At the PBEsol level, GeHf2O8Sn (P2/m) shows a computed E_gap of 1.9 eV.
At the RPBE level, ordered NiSe0.5S0.5 (P-6m2) (+5.4% shear strain between [1-100] and [0001]) shows a computed E_gap of 0.0 eV.
According to PBE, CuPt (P4/mmm) has a computed E_gap of 0.0 eV.
According to WC, SiSn (Fmmm) (-1.2% biaxial strain in the (010) plane) has a computed E_gap of 0.0 eV.
At the PBEsol level, As2In3P (Pmm2) (+2% biaxial strain in the (001) plane, other dimensions held) shows a computed E_gap of 0.0 eV. Measurements on unstrained As2In3P (alloy, F-43m) find a band gap of 0.7 eV (0 K, transmission edge and photoluminescence).
At the r2SCAN+D3(BJ)-ATM level, La4N2Se3 (Pnnm) shows a computed E_gap of 1.3 eV.
According to WC, ordered Ga0.25Al0.75N (P-43m) has a computed E_gap of 3.3 eV. Experiment gives Ga0.25Al0.75N (alloy, wurtzite, P63mc) a band gap of 5.25 eV (film, 300 K, deep-UV photoluminescence).
At the PBEsol level, K2NiF4 (I4/mmm) (+2.4% biaxial strain in the (001) plane) shows a computed E_gap of 0.5 eV.
At the PBEsol level, CoMnSb4 (P2/m) (+1% uniaxial strain along [100]) shows a computed E_gap of 0.0 eV.
At the LDA level, BiS2 (P63/mmc) shows a computed E_gap of 0.0 eV. Measurements on BiS2 (C2/m) find an optical gap of 1.1 eV (at an unstated temperature, by UV-Vis-NIR spectroscopy).
According to PBE, Ge2NiPd5Si (Pm) has a computed E_gap of 0.0 eV.
At the HSE06 level, MgSb2Si (P3m1) shows a computed E_gap of 0.0 eV.
At the PBE level, Cl6Cs4Pb (R-3c) shows a computed E_gap of 4.3 eV. When it is measured, the optical gap is 4.17 eV (polycrystal, optical absorption).
According to HSE06@PBE, a 2D form of Ga4S2SeTe has a computed E_gap of 2.3 eV.
At the MS2 level, TiO2 (Fd-3m) (at 4.5 GPa) shows a computed E_gap of 3.9 eV. In experiments on TiO2 (tetragonal) at ambient pressure, the band gap is 3.1 eV.
At the HSE06 level, 2H-SeZn shows a computed E_gap of 2.5 eV. In the lab, it shows a band gap of 2.8 eV (wurtzite, 0 K, direct).